Computed values

| Formula | Space group | Functional | Remark | Bulk modulus [GPa] | measured |
|---|---|---|---|---|---|
| Mn6ZnGeC2 | P4/mmm | PET-OMat-S (machine-learned potential) | - | 137 | - |
| L12-ordered Au3Cu | - | optB88-vdW | - | 143 | - |
| LiCd3 | Pm-3m | DFT-PBEsol | - | 49 | - |
| ordered In0.5Ga0.5N | P-4m2 | DFT-PBEsol | - | 158 | - |
| CoAl4 | R-3m | EAM (force field) | doubtful: it relaxed to a cell whose proportions differ from the given one's by over 8% | 79 | - |
| BAlN2 | P-4m2 | DFT-PBE | - | 258 | - |
| ordered Cd0.5Hg0.5Se | P-4m2 | DFT-PBEsol | - | 52 | - |
| Co3IrSi8 | Cmmm | SevenNet-l3i5 (machine-learned potential) | - | 166 | - |
| Ta2NbP3 | P-6 | PET-OMat-S (machine-learned potential) | - | 156 | - |
| MgSiN2 | P3m1 | DFT-PBE | - | 150 | MgSiN2 (Pna21): bulk modulus = 184 GPa (powder) |
| MgPb3 | Pm-3m | TPSS | - | 44 | - |
| CsBr | P63/mmc | DFT-PBEsol | - | 10 | CsBr (Pm-3m): bulk modulus = 15.8 GPa (single crystal, 286 K, from single-crystal elastic constants) |